{"compound": "NaAlSe2", "space_group": "I-42d", "system": "+1.6% uniaxial strain along [110], other dimensions held", "method": "SCAN+rVV10", "electron band mass [m₀]": 0.24}
{"compound": "anhydrous copper nitroprusside (FeCuC₅N₆O)", "method": "DD-RSH-CAM", "calculated band gap E_g [eV]": 6.38}
{"compound": "rhombohedral C2 Ge6 Si7 Sn1", "space_group": "R3m", "method": "DFT-HSE06", "calculated band gap E_g [eV]": 0.00}
{"compound": "orthorhombic Ge2 Li1 P3", "space_group": "Imm2", "method": "DFT-r2SCAN", "polycrystalline shear wave velocity [km s⁻¹]": 3.220, "Debye temperature from elastic constants [K]": 390.1}
{"compound": "monoclinic Mg1 N1 Ti2", "space_group": "C2/m", "method": "DFT-r2SCAN", "calculated band gap E_g [eV]": 0.00}
{"compound": "orthorhombic Hg1 Mg1 O2", "space_group": "Pmmn", "method": "DFT-r2SCAN", "mass per unit volume [g/cm3]": 8.602, "avg. NN distance r_NN [Å]": 2.104, "a [Å]": 3.206, "b-axis length [Å]": 4.172, "cell parameter along the c axis [Å]": 7.415, "average nearest-neighbor distance at the 6-coordinate Hg site [Å]": 2.567}
{"compound": "In8P3Sb5", "space_group": "C222", "method": "DFT-HSE06", "calculated band gap E_g [eV]": 0.00}
{"compound": "YCuCoGe2", "space_group": "I-4m2", "method": "PBEsol+DMFT", "largest local d moment surviving at long times in the paramagnet [μ_B]": 0.556, "largest equal-time local magnetic moment of any d shell [μ_B]": 1.448, "mass enhancement factor": 1.753}
{"compound": "tetragonal Fe1 Ni1", "space_group": "P4₂/mmc", "system": "Pmmm initial structure", "method": "DFT-PBEsol", "near-Fermi-level density of states (DOS, window half-width ≈ 0.2 eV) [states/eV per atom]": 0.754, "spin polarization P close to the Fermi level [%]": -42.04, "maximum atom-resolved spin moment [μ_B]": 2.644, "energy relative to the P42/mmc phase [meV per atom]": 0.31, "experiment": "Fe1 Ni1 (alloy, Fm-3m): ordered moment 2.6 μB (for Fe, neutron diffuse scattering)"}
{"compound": "cubic In1 N4 Sc3", "space_group": "Pm3̄m", "system": "under biaxial strain of +1% in the (001) plane", "method": "DFT-PBEsol", "remark": "doubtful", "one-third of the trace of the high-frequency dielectric tensor": 12.58, "directionally averaged long-wavelength refractive index": 3.546}
{"compound": "monoclinic Hf2 Se6 Sn1", "space_group": "C2/m", "system": "strained +3.6% in shear between [010] and [100]", "method": "r2SCAN+rVV10", "energy difference ΔE with respect to the unstrained lattice [meV per atom]": 2.324, "shear stress component [GPa]": 0.786}
{"compound": "orthorhombic C₄H₆I₂N₂Zn", "space_group": "Cmcm", "system": "external pressure of 8 GPa", "method": "DFT (LDA)", "volume [Å3/atom]": 11.7, "experiment": "C4H6I2N2Zn (Cmcm) at ambient pressure: volume 17.37 Å³/atom (220 K, diffraction)"}
{"compound": "monoclinic Ag2 Cd1 Ge1 S3 Se1", "space_group": "Cm", "method": "evGW0@r2SCAN", "calculated band gap E_g [eV]": 1.37}
{"compound": "orthorhombic C1 Ge3 Hf2 Si2", "space_group": "Cmm2", "method": "SOGGA", "near-Fermi-level density of states (DOS, window half-width ≈ 0.2 eV) [states/eV per atom]": 0.384}
{"compound": "tetragonal Au5 Co1", "space_group": "P4/mmm", "method": "DFT (LDA)", "ΔE_f [eV atom⁻¹]": 0.10}
{"compound": "orthorhombic As4 In7 N2 P1", "space_group": "Imm2", "system": "external pressure of 4.5 GPa", "method": "PET-OMAD-S+D3(BJ) (machine-learned potential)", "volume [Å3/atom]": 21.8}
{"compound": "cadmium dolomite (MgCdC₂O₆)", "method": "DFT-HSE06", "calculated band gap E_g [eV]": 5.68}
{"compound": "Mg3LaPr2Ag3", "space_group": "Amm2", "method": "SevenNet-l3i5 (machine-learned potential)", "remark": "without LO-TO splitting", "top zone-centre optical mode [cm^-1]": 197}
{"compound": "trigonal Ag1 Bi2", "space_group": "P3̄m1", "method": "vdW-DF2", "calculated band gap E_g [eV]": 0.00, "experiment": "Ag1 Bi2 (phase not stated): band gap 0 eV (a metal, no gap)"}
{"compound": "orthorhombic Cd1 Co1 F5", "space_group": "Immm", "system": "magnetic ordering: ferromagnetic", "method": "DFT-PBEsol", "magnetic moment [μB per atom]": 0.51}
{"compound": "orthorhombic N1 O2 Y1 Zr1", "space_group": "I2₁2₁2₁", "method": "SevenNet-0 (machine-learned potential)", "remark": "without LO-TO splitting", "top zone-centre optical mode [cm^-1]": 722}
{"compound": "tetragonal C4 Cr4 Sc1", "space_group": "I4/m", "system": "external pressure of 2 GPa", "method": "DFT-r2SCAN", "volume [Å3/atom]": 10.2}
{"compound": "monoclinic SrBiO₃", "system": "under biaxial strain of -1.5% in the (010) plane", "method": "DFT-PBEsol", "electron band mass [m₀]": 0.38}
{"compound": "rhombohedral Mg1 Pb1 Se2", "space_group": "R3̄m", "system": "50% unlike-species pairs, P1̄ ordering", "method": "DFT-HSE06", "calculated band gap E_g [eV]": 1.24}
{"compound": "tetragonal Co7 Cr1", "space_group": "P4/mmm", "system": "under biaxial strain of +1.5% in the (001) plane", "method": "MACE-MPA-0 (machine-learned potential)", "volume [Å3/atom]": 11.0}
{"compound": "tetragonal Co3 Pt1", "space_group": "I4/mmm", "method": "DFT-PBEsol", "volume [Å3/atom]": 11.7}
{"compound": "rhombohedral Cu2 In2 Sb1 Sn1", "space_group": "R3m", "method": "DFT-r2SCAN", "volume [Å3/atom]": 21.7}
{"compound": "rhombohedral F1 H7 Lu8 O8", "space_group": "R3m", "system": "external pressure of 5 GPa", "method": "DFT-r2SCAN", "electron band mass [m₀]": 0.85}
{"compound": "V4C2AsSe", "space_group": "P-6m2", "method": "DFT-PBEsol", "ΔE_f [eV atom⁻¹]": -0.64}
{"compound": "cubic Ge1 S3 Sr1", "space_group": "Pm3̄m", "method": "PBEsol+SOC", "near-Fermi-level density of states (DOS, window half-width ≈ 0.2 eV) [states/eV per atom]": 0.474}
{"compound": "hexagonal C3 In3 Sc1", "space_group": "P6₃/mmc", "method": "DFT-PBEsol", "bulk modulus K [GPa]": 125}
{"compound": "tetragonal Ni2 Np1 Si2", "space_group": "I4/mmm", "system": "under biaxial strain of +0.75% in the (110) plane", "method": "PBEsol+SOC", "magnetic moment [μB per atom]": 0.00}